Simulation summary

1. monoclinic Ga2AlPAs2 in Cm, (001)-plane biaxial strain: +1%: DFT (PBE) average electron effective mass 0.09 m0
2. trigonal MgZn5STe5 in P3m1: DFT (PBEsol) lowest zone-center optical phonon frequency (negative if imaginary) 22.55 cm^-1
3. trigonal PbAl2SnO6 in P-3m1: SevenNet-l3i5 (machine-learned potential) bulk elastic modulus 127 GPa
4. Li2Pd in R3m: PW91 calculated bandgap energy 0.00 eV
5. wurtzite zinc sulphide in P6_3mc, -3% strain applied along the [1-100] axis: DFT (PBE) average electron effective mass 0.17 m0 [experiment: unstrained ZnS (P63mc): electron mass 0.28 m_e (experimental value quoted from Madelung's 1992 compilation)]
6. spinel cobalt orthosilicate, at 8 GPa: DFT (PBE) average volume per atom 9.3 A^3/atom [experiment: Co2SiO4 (Pnma) at ambient pressure: volume 10.51 Å³/atom (2 K, diffraction)]
7. orthorhombic palladium monosilicide: PET-OMat-S (machine-learned potential) lowest zone-center optical phonon frequency (negative if imaginary) 81.88 cm^-1
8. rhombohedral Cd2SSe in R-3m: PET-MAD-S 1.6 (machine-learned potential) average volume per atom 21.5 A^3/atom
9. cubic HfN (hafnium nitride) in Fm-3m, lattice parameters set to TiN values: r2SCAN meta-GGA (remark: without LO-TO splitting) highest Γ-point phonon frequency 692 cm^-1
10. orthorhombic CdInAlO4 in Imma: DFT (PBE) cell length a 6.095 Å, b lattice parameter 6.434 Å, c 8.977 Å, ρ 6.005 g/cc, average distance from each atom to its closest neighbor 2.026 Å
11. monoclinic GeSi2O6 in C2, -0.8% strain applied along the [001] axis: DFT (PBEsol) (remark: doubtful) harmonic average of the effective mass of holes over crystal directions 3.227 m0
12. ScAl3O6 in P-3m1, at 12 GPa: TPSS average electron effective mass 1.80 m0